DFT results

Crystal; Space group; System; Theory; Remark; Volume [Å³ per atom]; experiment
CdKLiSe2; P3m1; -; TM; doubtful: the cell isn't fully relaxed; 25.6; -
SnHgS2; P3m1; -; DFT-PBEsol; doubtful: it relaxed to a cell whose proportions differ from the given one's by over 8%; 26.4; -
InS2Tl; I4/mcm; -; PET-OMAD-S (machine-learned potential); -; 24.8; InS2Tl (P63/mmc): volume 23.63 Å³/atom (diffraction)
MgPb2Se4Sn; C2/m; P = 3 GPa; rMS-RPBEl; -; 25.7; -